hexagonal AgCuFe2O4 (space group P-6m2), Cd_Ag center, sublattice concentration 1/4
functional: r2SCAN+rVV10
remark: doubtful: it includes the strain energy of another functional's geometry
substitution energy: -0.22 eV

Y2Pd3CuGa4 (space group P-4m2), neutral Pd vacancy (5-fold site), 30-atom cell
functional: r2SCAN
mean outward shift of the defect site's first shell of neighbours: -0.171 Å
largest shift of a host atom: 0.197 Å

SrPb4SeS4 (space group Imm2)
functional: HSE06
energy of mixing from SrPb4Se5 and SrPb4S5 in the Immm structure: -0.334 meV/atom

tetragonal Nb5Mo4Ru (space group P4/mmm)
functional: r2SCAN
lattice constant a: 3.207 Å
lattice constant c: 16.07 Å
density: 9.539 g/cm³
mean distance to the nearest neighbour: 2.773 Å
shortest distance between two atoms: 2.760 Å

ilmenite SnTiO3, isolated sheet, 1-layer-thick film
functional: HISS
calculated smallest direct gap: 4.113 eV

tetragonal Sn2HgBi2 (space group P4/mbm), (100) slab, slab thickness = 12.9 Å
functional: HISS+SOC
calculated band gap: 0.00 eV

CoPdNi2 (space group I-4m2), (100) surface, 3.6 Å film
functional: r2SCAN
net magnetic moment: 0.99 μB per atom

Ti2TaRu6Al3 (space group P-3m1), (10-10) surface, 11.1 Å film
functional: HSE06
remark: doubtful: it includes the strain energy of another functional's geometry
surface energy: 2.90 J/m²

B2 PtAl
functional: sX-LDA
calculated band gap: 0.00 eV
measured: PtAl (P213): band gap 0 eV (a metal, no gap)

Rh8Pd (space group I4/mmm), (100) surface, 8.0 Å film
functional: rVV10
work function: 4.77 eV

HfZrCSi (space group P4/mmm)
functional: r2SCAN
volume: 16.1 Å³ per atom

ZrTiSe2Te2, neutral Va_Se center in a sheet, supercell size: 36 atoms, reference: pure elements
functional: PBEsol
formation energy: 2.33 eV

Sc4PdIn3 (space group P4/mmm), W substituting for Sc (12-fold site), 25% W
functional: HISS
density of states within about 0.4 eV of the Fermi level: 0.611 states/eV per atom

tetragonal Co5Pd3 (space group I4/mmm)
functional: PBEsol
density of states within about 0.4 eV of the Fermi level: 1.118 states/eV per atom
spin polarisation near the Fermi level: -70.47 %
largest spin moment on one atom: 1.851 μB

tetragonal Ti9NbZn2 (space group P4/mmm), neutral Va_Ti center (site 1 of 4), supercell size: 24 atoms, reference: pure elements
functional: HSE06
remark: doubtful: it includes the strain energy of another functional's geometry
formation energy: 2.67 eV

rhombohedral Cu7In6 (space group R-3m)
functional: PET-MAD-S 1.6 (machine-learned potential)
remark: without LO-TO splitting
highest zone-center phonon frequency: 203 cm⁻¹

Nb2CrIr9 (space group P4/mmm)
functional: r2SCAN
lattice constant a: 3.874 Å
lattice constant c: 11.60 Å

tetragonal LaYGa2 (space group P4/mmm), (110) slab, slab thickness = 5.1 Å
functional: PBEsol
surface energy: 1.04 J/m²

monoclinic Pt3Si, (110) slab, slab thickness = 9.1 Å
functional: HISS
density of states within about 0.2 eV of the Fermi level: 0.386 states/eV per atom

PtAg5 (space group P4/mmm), neutral Ag vacancy (site 3 of 3), 24-atom cell
functional: HSE06
density of states within about 0.4 eV of the Fermi level: 0.273 states/eV per atom

monoclinic Sc4GeTe4 (space group C2/m), Sb_Te center (4-fold site), sublattice concentration 1/24
functional: r2SCAN
lattice constant a: 13.71 Å
lattice constant b: 4.074 Å
lattice constant c: 10.07 Å
mean distance from the doped site to its 4 nearest neighbours: 2.870 Å
change in volume per atom: -0.099 %

monoclinic KNO2 (space group P21/c), (001) slab, slab thickness = 10.1 Å
functional: r2SCAN
electron affinity: 2.54 eV

trigonal Fe5Co (space group P-3m1), (11-20) slab, slab thickness = 4.0 Å
functional: MACE-MPA-0 (machine-learned potential)
surface energy: 2.31 J/m²

TiNiCu2, (010)-oriented slab, thickness t ≈ 8 Å (ordered-cell indices), Ag substitution at the outermost Cu sites
functional: r2SCAN
density of states within about 0.2 eV of the Fermi level: 0.719 states/eV per atom

rhombohedral SrSi2 (space group R-3m), neutral Va_Si center (site 1 of 2), 24-atom supercell
functional: r2SCAN+SOC
density of states within about 0.4 eV of the Fermi level: 0.235 states/eV per atom

Ir6CoGa5 (space group Immm)
functional: PBEsol
lattice constant a: 4.232 Å
lattice constant b: 6.008 Å
lattice constant c: 12.75 Å
density: 15.99 g/cm³
mean distance to the nearest neighbour: 2.580 Å
shortest distance between two atoms: 2.555 Å

tetragonal Pt2Ni3 (space group I4/mmm), (110) slab, slab thickness = 3.8 Å
functional: r2SCAN
net magnetic moment: 0.71 μB per atom

tetragonal Fe3Al (space group I4/mmm), (100) slab, slab thickness = 4.0 Å
functional: PBEsol+SOC
work function: 4.74 eV

trigonal SnGe2Te3 (space group P3m1), neutral O_i center, supercell size: 24 atoms, reference: pure elements
functional: rVV10
formation energy: -0.63 eV

tetragonal Ta5NbRh2 (space group P-4m2), neutral Va_Ta center (site 1 of 2), 32-atom supercell
functional: PBEsol
density of states within about 0.4 eV of the Fermi level: 0.772 states/eV per atom

monoclinic IrTe5 (space group C2/m), (010) slab, slab thickness = 4.1 Å
functional: HSE06
remark: doubtful: it includes the strain energy of another functional's geometry
surface energy: 0.30 J/m²

BaMg2S3 (space group Immm), (010) surface, 12.9 Å film
functional: optB86b-vdW
ionization potential: 4.88 eV